Comparing methods with experiment: formation energy

K2PtCl6-type Rb2TiCl6. Calculations give -1.895 eV/atom with DFT (PBEsol), -2.18 eV/atom with DFT (LDA), -1.866 eV/atom with DFT (PBE), -2.192 eV/atom with r2SCAN+rVV10 and -1.895 eV/atom with PBEsol+SOC. In the lab it is -1767 kJ/mol, or -2.035 eV/atom (formation enthalpy).

Ca5Si3 (I4/mcm). Calculations give -0.522 eV/atom with DFT (PBEsol), -0.521 eV/atom with DFT (LDA), -0.486 eV/atom with DFT (PBE), -0.564 eV/atom with DFT (r2SCAN) and -0.49 eV/atom with MACE-MPA-0 (machine-learned potential). In the lab it is -442.4 kJ/mol, or -0.5731 eV/atom (formation enthalpy, powder, 298 K, Knudsen effusion mass spectrometry and microbalance) and -442 kJ/mol, or -0.573 eV per atom (formation enthalpy, give or take 0.036, at 298 K, from vapour pressures by Knudsen effusion).

delta-AuSn (P63/mmc). Calculations give -0.186 eV/atom with DFT (PBE), -0.231 eV/atom with DFT (LDA), -0.131 eV/atom with DFT (r2SCAN), -0.211 eV/atom with DFT (PBEsol) and -0.135 eV/atom with hybrid DFT (HSE06). Experiment gives -30.5 kJ/mol, or -0.158 eV/atom (formation enthalpy, hexagonal, 298 K), -30.45 kJ/mol, or -0.1578 eV/atom (formation enthalpy, Δ, 273 K), -30.51 kJ/mol, or -0.1581 eV/atom (formation enthalpy, 273 K, liquid-metal solution calorimetry) and -31 kJ/mol, or -0.16 eV/atom (formation enthalpy, nickel arsenide structure).

ZnSO4·7H2O (P212121). Calculations give -1.215 eV/atom with DFT (PBEsol), -1.404 eV/atom with DFT (LDA), -1.122 eV/atom with DFT (PBE), -1.175 eV/atom with DFT (r2SCAN) and -1.176 eV/atom with PBE0. Experiment gives -3077 kJ/mol for ZnSO4(H2O)7, or -1.181 eV/atom (formation enthalpy, orthorhombic).

C14 HfMn2 (P63/mmc). Calculations give -0.247 eV/atom with DFT (PBEsol), -0.028 eV/atom with B3LYP, -0.01 eV/atom with PBE0, -0.192 eV/atom with DFT (r2SCAN) and 0.003 eV/atom with hybrid DFT (HSE06). In the lab it is -60.9 kJ/mol, or -0.2104 eV/atom (formation enthalpy, powder, high-temperature direct synthesis calorimetry) and -61 kJ/mol, or -0.21 eV per atom (formation enthalpy, give or take 0.021, by direct synthesis calorimetry).

rucklidgeite (PbBi2Te4) (R-3m). Calculations give -0.334 eV/atom with r2SCAN+rVV10, -0.289 eV/atom with DFT (PBE), -0.276 eV/atom with rev-vdW-DF2, -0.26 eV/atom with DFT (LDA) and -0.278 eV/atom with vdW-DF3-opt2. In the lab it is -168.5 kJ/mol, or -0.2495 eV/atom (formation enthalpy, 298 K) and -150 kJ/mol, or -0.222 eV/atom (formation enthalpy).

PuPt2 (Fd-3m). Calculations give -0.875 eV/atom with DFT (LDA), -0.929 eV/atom with DFT (PBEsol), -0.929 eV/atom with MACE-MPA-0 (machine-learned potential), -1.027 eV/atom with DFT (r2SCAN) and -0.842 eV/atom with DFT (PBE). In the lab it is -190 kJ/mol, or -0.656 eV/atom (formation enthalpy, 298 K, Knudsen effusion mass spectrometry).

rhombohedral B4C. Calculations give -0.03 eV/atom with DFT (PBE), -0.033 eV/atom with DFT (LDA), -0.033 eV/atom with hybrid DFT (HSE06), -0.034 eV/atom with PBE0 and -0.033 eV/atom with DFT (PBEsol). In the lab it is -71 kJ/mol, or -0.147 eV/atom (formation enthalpy, 298 K).